AlInNa2Te4 (space group I-4) was studied in HSEsol, where its net magnetic moment μ equals 0.0 μB/atom.
Within HSE06 hybrid DFT, O2P2S6Sr3 (space group P-3) is found to have a net magnetic moment μ of 0.0 μB/atom.
Within r2SCAN+rVV10, CdMg2Se3 (space group Cc) is found to have a LTC in the direction of easiest heat flow at 300 K from the phonon Boltzmann equation at the r2SCAN level of 5.81 W m⁻¹ K⁻¹.
Within r2SCAN meta-GGA, CaZn5 (space group P6/mmm) is found to have an atomic volume of 17 Å³ per atom.
The (11-1) surface of F6K3Tb (space group P21/c) was studied in r2SCAN meta-GGA, where its E_surf equals 0.4 J/m².
Within HSE06 hybrid DFT, sulvanite-type Cu3S4Ta (space group P-43m) (temperature: 300) is found to have a κL along the highest-κL direction (BTE, HSE06, 300 K) of 4.75 W m⁻¹ K⁻¹, a mean phonon thermal conductivity κph at 300 K for isotopically pure material (Boltzmann transport, HSE06) of 4.78 W m⁻¹ K⁻¹, a HSE06-BTE ratio of four-phonon to total scattering for heat-conducting modes at T = 300 K of 14.2 %, a phonon MFP at 50% of cumulative κL at 300 K from the HSE06 Boltzmann transport equation of 129.4 nm, a κph(300 K) along a from HSE06 Boltzmann transport calculations of 4.75 W m⁻¹ K⁻¹ and a bb component of the lattice thermal conductivity tensor at 300 K (BTE with HSE06 force constants) of 4.75 W m⁻¹ K⁻¹.
Within r2SCAN+rVV10, Ag2BInS4 (space group I-4) is found to have a B0 of 76 GPa.
Within r2SCANh, Li7O6Ta (space group R3) is found to have a calculated Eg (direct) of 6.16 eV, a volumetric mass density of 4.25 g/cm³ and an energy above the convex hull of competing phases of 35 meV/atom.
Within AMSET without the carriers' screening of phonons (r2SCAN's bands fitted to HSE06's, with spin-orbit coupling), Ga3InSe4 (space group P63mc) is found to have a fraction of electron scattering due to polar phonons in the pure crystal at 900 K of 89 %, a thermoelectric power factor (PF) anisotropy ratio, best/worst axis, with electron doping optimised for the best axis (AMSET, T = 900 K) of 23.0, a peak n-type thermoelectric power factor S²σ at 900 K along the most favorable axis, from AMSET of 21.3 μW/(cm K²), an AMSET n-type conductivity at 900 K for n = 10¹⁹ cm⁻³ of 91 S/cm and an electron mobility at n = 10¹⁹ cm⁻³ and 900 K (AMSET) of 57 cm²/(V s).
Experiment gives BaNiO3 (P63mc) a volume of 13.20 Å³/atom (diffraction). Within r2SCAN meta-GGA, BaNiO3 (space group Pm-3m) is found to have an atomic volume of 12 Å³ per atom.
Within r2SCAN meta-GGA, S2Sc4Si (space group Cmcm) is found to have a modulus of rigidity of 52 GPa and a Young's modulus (Y) of 132 GPa.
Within Ziman's formula (on r2SCAN's electron-phonon coupling, with PBEsol's spin-orbit correction), Au2NbTa2 (space group I4/mmm) is found to have a phonon-limited (1/ρ)(dρ/dT) at T = 300 K of 0.357 % per K.
Within PBE0, CaHfBr6 (space group P-31m) is found to have an electronic contribution to the dielectric constant of 2.52, a lowest Γ-point optical vibrational wavenumber of 8 cm^-1 and a highest zone-centre vibrational frequency including the LO shift of 269 cm^-1.
BeK4P2 (space group R-3m) was studied in r2SCAN meta-GGA, where its volumetric mass density equals 1.68 g/cm³, its energy above the convex hull of competing phases equals -64 meV/atom and its E_coh per atom equals 2.52 eV per atom.
Zn2GeSiP4 (space group I-4) was studied in r2SCANh, where its calculated Eg (direct) equals 2.11 eV, its bandgap calculated with spin–orbit coupling (SOC) equals 1.90 eV, its volumetric mass density equals 3.81 g/cm³ and its energy above the convex hull of competing phases equals 0 meV/atom.
As measured, CMn5Si (Cmc21) has a net moment of 0.3 μB/atom (at 3 K, by magnetisation measurements, on a powder). Within r2SCAN meta-GGA, CMn5Si (space group Cmcm) is found to have a net magnetic moment μ of 0.8 μB/atom.
Within r2SCAN+U, Ge3Mg2O8 (space group P63mc) is found to have a B0 of 163 GPa.
Within Boltzmann equation in r2SCAN+rVV10, BiIrS (space group P213) is found to have a relative coherence contribution to the lattice thermal conductivity at 300 K (BTE, r2SCAN) of 0.26 %, a max/min LTC anisotropy at 300 K (DFT-r2SCAN + BTE) of 1.00, a lattice thermal conductivity along the least conductive direction at 300 K (BTE, r2SCAN) of 18.72 W m⁻¹ K⁻¹, a r2SCAN BTE mode-averaged phonon linewidth normalized by frequency at 300 K of 0.25 % and an isotropic average of the lattice thermal conductivity tensor at 300 K (Boltzmann transport, r2SCAN meta-GGA) of 18.72 W m⁻¹ K⁻¹.
Ca2Er3Te6 (space group C2/m) was studied in r2SCAN+rVV10, where its volumetric mass density equals 6.37 g/cm³, its energy above the convex hull of competing phases equals 5 meV/atom and its total DOS at the Fermi energy equals 0.26 per eV per atom.
Bi3LaTe6 (space group P21/m) was studied in r2SCAN+rVV10, where its modulus of rigidity equals 14 GPa and its Young's modulus (Y) equals 36 GPa.
BaGeLi2Se4 (space group I-42m) was studied in HSE06 hybrid DFT, where its κL along the highest-κL direction (BTE, HSE06, 300 K) equals 2.19 W m⁻¹ K⁻¹.
Within Boltzmann equation in PET-MAD, on a structure that the potential relaxed and DFT didn't, LaRhSe3 (space group Pnma) (temperature: 300, grain: 10) is found to have a κl,avg (grain size 10 nm, 300 K, MLIP-BTE) of 1.49 W m⁻¹ K⁻¹.
Within r2SCAN meta-GGA, Fe5Tc (space group P4/mmm) is found to have a formation energy from the elements of 0.0 eV per atom.
Within r2SCAN meta-GGA, YZrNi2P2 (space group P63/mmc) is found to have a ρph(300 K) along the best-conducting direction (r2SCAN, SOC-corrected where applicable) of 28.82 uOhm cm.